Al$_{3}$GaN$_{3}$P in Amm2 | r²SCAN+D3(BJ) | cell volume per atom 12.7 Å3/atom
wurtzite CdSe, biaxial ε$_{∥}$ = +1%, (10-10) plane | r²SCAN | cell volume per atom 29.2 Å3/atom [observed: unstrained CdSe (P63mc): volume = 28.05 Å³/atom (diffraction)]